Computed values

[DFT-PBE] trigonal ordered Al0.5In0.5GaO3 (P-3m1), +1.5% biaxial strain parallel to (10-10), zero out-of-plane strain: strain energy = 5.550 meV/atom, ⟨σ∥⟩ (tension positive) = 5.479 GPa
[MACE-MPA-0+D3(BJ) (machine-learned potential)] hexagonal SnCdSc2O6 (P-6m2): enthalpy of formation = -2.40 eV/atom
[DFT-PBE] In2O3 (Pbca), -1.5% biaxial strain in the (001) plane: cell length a = 5.505 Å, unit-cell parameter b = 5.692 Å, c-axis lattice parameter = 16.44 Å, crystal density = 7.162 g/cm³, avg. NN distance rNN = 2.143 Å, distance from oxygen to the closest atom in its first coordination shell = 2.125 Å [experiment: unstrained In2O3 (cubic, Ia-3): density 7.18 g/cm³ (298 K)]
[DFT (LDA)] rock-salt TaC (Fm-3m): volume = 10.7 Å³ per atom [experiment: volume 11.04 Å³/atom (diffraction)]
[DFT-PBE] tetragonal Mn2Mg2N (P4/mmm) (remark: not the ground state): magnetic moment = 0.90 μB/atom
[DFT-PBE] HT-lithium cobalt oxide: cell length a = 2.849 Å, c-axis lattice parameter = 14.03 Å, crystal density = 4.943 g/cm³, avg. NN distance rNN = 1.978 Å, closest interatomic contact involving cobalt = 1.934 Å [experiment: a = 2.816, c = 14.08 Å (HT-LCO, layered), density 5.05 g/cm³ (layered rhombohedral)]
[DFT (r2SCAN)] rutile-type zirconia: energy difference ΔE with respect to the fluorite structure = 5.68 meV/atom
[DFT (LDA)] hexagonal sodium scandium tetrafluoride (NaScF4) (P-6), biaxially strained by -1% in the (11-20) plane (remark: doubtful): harmonic mean of the directional hole effective masses = 5.650 m_e